## Y2FeS5 in I4/mmm, tetragonal
r2SCAN+rVV10 results
volume: 19 Å³/atom

## NbC6 in P6/mmm, hexagonal
r²SCAN results
volume: 9 Å³/atom

## Cu3AlP2 in Pna21
r2SCAN+rVV10 results
volume: 15 Å³/atom

## Hg2Te in P3m1, trigonal
r2SCAN+rVV10 results
volume: 32 Å³/atom

## BaZrNbSe5 in C2/m, monoclinic
r2SCAN+rVV10 results
volume: 28 Å³/atom

## Fe2Ni2Ir in Cmcm
r²SCAN results
volume: 12 Å³/atom

## Ni2C in P-3m1, trigonal
r²SCAN results
volume: 10 Å³/atom

## BaY2SnSe6 in Pmn2_1, orthorhombic
r²SCAN results
volume: 27 Å³/atom

## PrZn3WN5 in P2_1, monoclinic
r²SCAN results
volume: 14 Å³/atom

## Fe2WO6 in Cmc21
r2SCAN+U results
volume: 14 Å³/atom
lab value: Fe2WO6 (Pbcn): volume 10.59 Å³/atom (diffraction)

## Hf3O5(O2) in Immm
r2SCAN+rVV10 results
volume: 11 Å³/atom

## Na5SiP3 in P2_1/c, monoclinic
HSE results
volume: 21 Å³/atom

## YV5Co3 in Pmm2, orthorhombic
r²SCAN results
volume: 14 Å³/atom

## Na4WO5 in P-1, triclinic
r²SCAN results
volume: 12 Å³/atom

## AuSbO in P-1, triclinic
r2SCAN+rVV10 results
volume: 19 Å³/atom

## Zr5O3 in Imm2, orthorhombic
r²SCAN results
volume: 15 Å³/atom